Co6Pd (R-3m)
functional: MEAM (force field)
volume per atom: 11.7 Å³/atom

Li2CdSiS4 (I-4, tetragonal)
functional: HISS
calculated E_gap: 4.90 eV
experiment: Li2CdSiS4 (Pmn21): band gap = 3.76 eV